* Zn5TeSe4 (R3m), (11-20) surface, ending in Zn5TeSe4 over Zn5TeSe4: r²SCAN surface formation energy 0.4 J/m2
* TiW3 (Fm-3m, no. 225), dilute limit of Mn doping: r²SCAN (remark: it replaces W) ΔH_soln (at solute saturation) 0.34 eV, ΔV -1.8 Å³ per solute atom, solute magnetic moment 3.1 Bohr magnetons
* m-hafnium oxide, substitutional Sr on the Hf site complexed with substitutional F on the O site (Sr_Hf–F_O): HSE06 binding energy (positive = bound) for E_F at midgap 1.01 eV, binding energy (positive = bound) for E_F at the CBM 0.81 eV
* CaMoF6 (R-3, no. 148), (0001) facet, terminated by 3 F over Mo, from the bulk band edges: r²SCAN+U electron affinity (EA) 6.0 eV
* Nb5AlSn2 (I4/mcm), (101) surface, ending in Nb over Sn: r²SCAN directionally averaged tensile surface stress 1.5 N/m
* half-Heusler TbNiSb, (1 1 1) facet, terminated by Tb over Ni: r²SCAN work function φ 3.0 eV
* Sr2PdSb2 (C2/m, no. 12), (0 0 1) facet, terminated by Sr over Sb: r²SCAN+rVV10 surface formation energy 0.6 J/m2
* CuRe2O8 (P-1): r²SCAN+rVV10 volume magnetization μ_0M 0.070 T [observed: CuRe2O8 (C2/m): saturation moment per atom = 0.09091 μB (powder, 2 K, VSM M-H curve to 9 T)]
* β-MgMoO4 (C2/m), O vacancy, site 8j at 0.14 0.36 0.61: r²SCAN with HSE06 band edges (1+/2+) charge transition level above the VBM 2.81 eV, (1+/2+) charge transition level below the CBM 2.39 eV, (0/1+) charge transition level above the VBM 3.47 eV, (0/1+) charge transition level below the CBM 1.72 eV
* Zn9Ga2Al (P4/mmm, no. 123), neutral Ga-site vacancy (V_Ga), Ga-rich: r²SCAN (remark: ends as Zn on Ga's site beside a vacancy of Zn) ΔE_f 0.2 eV
* KNaTe (Pnma), interstitial Na, in the growth that favours it most: r²SCAN+rVV10 with HSE06 band edges energy of formation for net charge +1 with the electron chemical potential at the VBM -1.33 eV, energy of formation for net charge 0 with the electron chemical potential at the VBM 1.51 eV
* Ti3W(PO4)6 (R3, no. 146), substitutional C on the O site (C_O), site 9b at 0.18 0.72 0.83: r²SCAN with HSE06 band edges (remark: further charges may be stable) (0/1+) charge transition level above the VBM 2.86 eV, (0/1+) charge transition level below the CBM 1.07 eV, (1-/0) charge transition level above the VBM 3.46 eV, (1-/0) charge transition level below the CBM 0.48 eV
* Ba5Si2N6 (P212121, no. 19), substitutional C on the N site (C_N), site 4a at 0.06 0.82 0.39: r²SCAN with HSE06 band edges number of unpaired electrons (q = +3) 0.00, number of unpaired electrons (q = +2) 1, number of unpaired electrons (q = +1) 0.00, number of unpaired electrons (q = 0) 1, number of unpaired electrons (q = -1) 0.00
* GdNiZn (P-62m, no. 189), (10-10) facet, terminated by Gd over Ni: r²SCAN surface formation energy 1.5 J/m2
* Ta5Al3C (P63/mcm), (10-11) surface, ending in Ta2C over TaAl and, on the other side, ending in TaAl over TaAl and TaAl: r²SCAN mean specific surface energy 2.67 J/m2, average isotropic surface stress (positive = tensile) 2.1 N/m
* CdZnSi2P4 (I-4, no. 82), substitutional C on the P site (C_P), in the growth that favours it most: r²SCAN with HSE06 band edges (remark: further charges may be stable) energy of formation for net charge +1 with the electron chemical potential at the VBM 2.75 eV, energy of formation for net charge -1 with the electron chemical potential at the VBM 2.92 eV
* defect chalcopyrite ZnGa2S4 (I-4), self-trapped electron: r²SCAN (remark: no self-trapped carrier was found) trapping energy E_trap 0.00 eV
* CaMg2Bi2 (P-3m1), Li on Ca's site: HSE06 (1-/0) charge transition level above the VBM 0.01 eV, (1-/0) charge transition level below the CBM 1.10 eV
* α-boron, (10-11) facet, terminated by B over B and 2 B, from the bulk band edges: HSE06 electron affinity (EA) 3.0 eV
* CdSO4 (cadmium sulfate) (Cmcm, no. 63), (1 1 2) facet, terminated by O over O and O, from the bulk band edges: HSE06 electron affinity (EA) 4.0 eV
* Sr4Te3S (P2/c, no. 13), (1 0 -1) facet, terminated by Sr over Sr2Te3S, from the bulk band edges: r²SCAN+rVV10 electron affinity (EA) 2.5 eV
* RbYO2 (R-3m, no. 166), Rb-on-Y antisite defect (Rb_Y): r²SCAN with HSE06 band edges (remark: further charges may be stable) (2-/1-) charge transition level above the VBM 1.71 eV, (2-/1-) charge transition level below the CBM 3.45 eV
* alpha-yttrium disilicate (P-1, no. 2), (0 0 1) facet, terminated by O over 2 O: r²SCAN mean specific surface energy 0.88 J/m2, energy of occupied surface states above the valence band maximum 0.48 eV, onset of empty surface states below the bulk CB edge 0.33 eV, average isotropic surface stress (positive = tensile) 2.4 N/m
* Sr4Se3S (R-3m, no. 166), self-trapped hole (STH): r²SCAN+rVV10 (remark: no self-trapped carrier was found) trapping energy E_trap 0.00 eV